alpha-titanium (P63/mmc, No. 194), (0001) biaxial strain, ε = -2.4% by GGA-PBE => DOS within ~0.2 eV of EF 1.097 states/eV per atom, Fermi velocity averaged over the Fermi surface 2.502 10⁵ m/s, orientationally averaged unscreened plasma frequency 3.697 eV, bare in-plane plasma frequency ωp,ab 3.555 eV, c-axis Drude plasma frequency 3.965 eV, orientation-averaged ρλ product 12.09 10⁻¹⁶ Ω m² [experimental value: unstrained Ti (P63/mmc): plasma energy = 2.52 eV (Drude fit by eye to infrared optical constants)]
Rb (elemental rubidium) (Im-3m, No. 229) by GGA-PBEsol => DOS within ~0.2 eV of EF 0.892 states/eV per atom, Fermi velocity averaged over the Fermi surface 7.307 10⁵ m/s, orientationally averaged unscreened plasma frequency 3.796 eV, orientation-averaged ρλ product 24.94 10⁻¹⁶ Ω m² [experimental value: plasma energy = 3.65 eV (from optical plasma edge, core polarisation neglected)]
delta′-LiAl3 (Pm-3m) by WC => DOS within ~0.2 eV of EF 0.322 states/eV per atom, Fermi velocity averaged over the Fermi surface 11.55 10⁵ m/s
V (Im-3m), at 12 GPa by revPBE => DOS within ~0.2 eV of EF 1.609 states/eV per atom, Fermi velocity averaged over the Fermi surface 4.344 10⁵ m/s, orientationally averaged unscreened plasma frequency 8.900 eV, orientation-averaged ρλ product 3.202 10⁻¹⁶ Ω m² [experimental value: V (Im-3m) at ambient pressure: plasma energy = 4.9 eV (295 K, Drude fit)]
LaIn3 (Pm-3m, No. 221) by LDA => DOS within ~0.2 eV of EF 0.497 states/eV per atom